1. ordered Zr0.5Hf0.5O2 (#115): GW (G0W0 from PBEsol) calculated band gap 6.0 eV
2. HfZr2TiO8 (#10), under biaxial strain of -1% in the (001) plane: PBE0 calculated band gap 4.8 eV
3. LaScBiAlO6 (R3), -3.6% uniaxial strain along [1-100]: HSEsol calculated band gap 3.5 eV
4. CaAl2HfO6 (#155): GW (G0W0 from PBE) calculated band gap 5.7 eV
5. NaCrSe2 (C2/m), at 3 GPa: DFT-HSE06 (remark: not the ground state) calculated band gap 1.3 eV
6. B2NP (P3m1), -1% uniaxial strain along [1-100]: BLYP calculated band gap 0.9 eV
7. Nb3CP2 (#164): DFT-r2SCAN calculated band gap 0.0 eV
8. fergusonite YNbO4 (#15): DFT-PBE calculated band gap 3.7 eV [lab value: band gap = 4.55 eV (monoclinic fergusonite, powder, UV-vis diffuse reflectance)]